Compound	Symmetry	Case	Method	Remark	Atomic volume [A^3/atom]	expt.
CsRb2KS2	P-4m2	+1.2% uniaxial strain along [100]	PBEsol+D3(BJ)	-	35.9	-
cubic Rb3SeF	Pm-3m, No. 221	-	PBEsol+D3	-	30.1	-
MgPd2Al	Fm-3m	-	r²SCAN+D3(BJ)-ATM	-	14.7	-
tetragonal ordered Sn0.1Ge0.3Si0.6	I-4m2, No. 119	-2% [110] uniaxial strain	DFT-PBEsol	-	21.9	-
tetragonal TaVSn2	I4mm, No. 107	at 1 gigapascals	MS-B86bl	-	20.5	-
cubic BeZn3Se4	P-43m, No. 215	-	DFT (r2SCAN)	-	21.3	-
tetragonal Co2HfSi2	I4/mmm, No. 139	at 6 gigapascals	PET-OMAD-S (machine-learned potential)	-	12.6	-
orthorhombic NiGe	-	-	hybrid DFT (HSE06)	-	13.2	volume = 13.40 Å³/atom (diffraction)
monoclinic SnSeS4	P2/m, No. 10	-	r²SCAN+rVV10+SOC	-	22.2	-
tetragonal SrRu2Si2	I4/mmm, No. 139	-	OFR2	-	18.0	-
monoclinic AgInSeTe	Cc, No. 9	-	DFT (LDA)	-	28.8	-
hexagonal NiSn	P63/mmc, No. 194	-	hybrid DFT (HSE06)	-	16.9	volume = 18.18 Å³/atom (diffraction)
cubic ScRhNiHg	F-43m, No. 216	-	PET-OMat-S (machine-learned potential)	-	16.2	-
CdCo2P2	I4/mmm	-	optB88-vdW	-	13.7	-
MgZn3O4	Cmmm	-3.6% uniaxial strain along [100]	PET-MAD-S 1.6 (machine-learned potential)	-	9.5	-
cubic SrAg2In	F-43m, No. 216	-	DFT (r2SCAN)	-	24.1	-
SnGe	R-3m	at 0.5 GPa	DFT (LDA)	-	28.4	-
PtAg3	Pm-3m	+1% uniaxial strain along [001]	rSCAN	-	16.7	-
trigonal TaReS2Se2	P3m1, No. 156	-	rVV10	-	20.6	-
triclinic PdS2Cl6	P-1, No. 2	at 2 gigapascals	r²SCAN+D3(BJ)	doubtful: it relaxed to a cell whose proportions differ from the given one's by over 8%	22.7	-
SrCu	R-3m	-1% uniaxial strain along [0001]	DFT (r2SCAN)	-	30.9	-
monoclinic ScSbO4	C2/m, No. 12	-	hybrid DFT (HSE06)	-	13.6	-
Y2CSe	R-3m	-	vdW-DF3-opt1	-	19.6	-
double antiperovskite Li6OSI2	-	-	SCAN+rVV10	-	16.9	-
rhombohedral CdHg2S2Se	R3m, No. 160	-	M06-SX	-	26.9	-
monoclinic Y2ZrN3	C2/m, No. 12	-	MACE-MPA-0 (machine-learned potential)	-	13.8	-
trigonal SrMgZn2Si2	P-3m1, No. 164	-	optB86b-vdW	-	19.9	-
orthorhombic KGa2F7	Cmmm, No. 65	-	DFT (r2SCAN)	-	12.1	-
monoclinic In2AlP2As	Cm, No. 8	at 2 gigapascals	DFT-PBEsol	-	23.8	-
InB4N3P2	Cm	-	hybrid DFT (HSE06)	-	9.8	-
RhSn2	I4/mcm	-1% biaxial strain in the (001) plane	TM	-	19.1	unstrained RhSn2 (I4/mcm): volume = 19.37 Å³/atom (diffraction)
monoclinic MnVCo6Si4	C2/m, No. 12	-	DFT (r2SCAN)	-	10.9	-